Simulation summary

According to HSE06@PBE, GaAl₂Sb₃ (space group P3m1) (at 3 GPa) has a computed Eg (direct) of 1.378 eV. At the PBE level, tetragonal PbTiO3 (space group P4mm) (+1.5% uniaxial strain along [110]) shows a computed Eg (direct) of 2.950 eV. According to LDA, lithium aluminum diselenide (space group R3̄m) has a computed Eg (direct) of 1.989 eV. When LiAlSe2 (Pna21) is measured, the band gap is 3.6 eV (powder, optical band gap). At the PBE+D3(BJ) level, γ-InSe (space group R3m) shows a computed Eg (direct) of 0.291 eV. In experiments on it, the smallest direct gap is 1.35 eV (rhombohedral). According to r2SCAN, ordered Ge₀.₃₇₅Si₀.₆₂₅ (space group P3m1) has a computed Eg (direct) of 0.595 eV. According to PBEsol+D3(BJ), PbSe (space group F-43m) has a computed Eg (direct) of 1.115 eV. Experiment gives PbSe (rocksalt, Fm-3m) a smallest direct gap of 0.29 eV (300 K, direct). According to PBE0, cubic perovskite barium zirconium oxide has a computed Eg (direct) of 5.633 eV. Measurements on it find a smallest direct gap of 4.89 eV (cubic perovskite, UV-visible transmittance). At the HSE06@PBE level, ordered CsTa₀.₅Nb₀.₅O₃ (space group Pmm2) shows a computed Eg (direct) of 4.283 eV. According to vdW-DF-cx, Pb₄As₂S₅Te₂ (space group R3̄m) has a computed Eg (direct) of 0.276 eV. According to optB88-vdW, zirconium(IV) silicate (space group C2) (on the lattice of GeSiO4) has a computed Eg (direct) of 4.606 eV. According to PBEsol, ordered Ge₀.₅Si₀.₅O₂ (space group Cmmm) has a computed Eg (direct) of 3.040 eV. At the HSE06@PBE level, ordered Mg₀.₂₅Cd₀.₂₅Zn₀.₅O (space group Pm) shows a computed Eg (direct) of 2.324 eV.